Simulation summary

VTiO4 (Pmc2_1), under biaxial strain of -0.75% in the (001) plane by DFT-PBEsol → length of lattice vector a 3.752 angstrom, unit cell dimension b 8.648 angstrom, c 5.821 angstrom, ρ 2.862 g cm⁻³, average nearest-neighbor distance 1.809 angstrom, shortest bond length from V to its first coordination sphere 1.728 angstrom
CrAgP2S6 (P2/c) by r2SCAN+rVV10 (remark: not the ground state) → length of lattice vector a 6.761 angstrom, unit cell dimension b 10.56 angstrom, c 5.914 angstrom, ρ 3.389 g cm⁻³, average nearest-neighbor distance 2.121 angstrom, lattice angle β of the conventional cell 106.0 degrees [observed: a = 6.745, b = 10.632 Å (powder, X-ray diffraction, on the paper's own axes)]
Ti4InN2S (P-6m2) by DFT-r2SCAN → length of lattice vector a 3.133 angstrom, c 12.47 angstrom, ρ 5.738 g cm⁻³, average nearest-neighbor distance 2.258 angstrom, shortest bond length from Ti to its first coordination sphere 2.083 angstrom, maximum distance from Ti to its first-shell neighbors 2.133 angstrom
Bi4Cu2Ag (R-3m), at 1.5 GPa by DFT-r2SCAN → length of lattice vector a 4.515 angstrom, c 28.69 angstrom, ρ 10.53 g cm⁻³, average nearest-neighbor distance 2.788 angstrom, shortest bond length from Bi to its first coordination sphere 2.810 angstrom, maximum distance from Bi to its first-shell neighbors 3.466 angstrom